Computed values

* delta-WN [P-6m2]: PET-MAD-S 1.6 (machine-learned potential) bulk modulus 350 GPa; vs observed: bulk modulus = 383 GPa
* Au4In3Sn [Pmm2], -3.6% uniaxial strain along [001], other dimensions held: CHGNet 0.3.0 (machine-learned potential) (remark: doubtful: it relaxed to a cell whose proportions differ from the given one's by over 8%) energy relative to the unstrained cell 6.953 meV/atom, uniaxial stress, positive in tension -2.991 GPa
* W4GeSi7 [Pm]: PET-OMat-S (machine-learned potential) volume 13.9 Å³/atom
* YGaTl [P$\bar{6}$2m]: DFT (LDA) density of states within about 0.2 eV of the Fermi level 0.636 states/eV per atom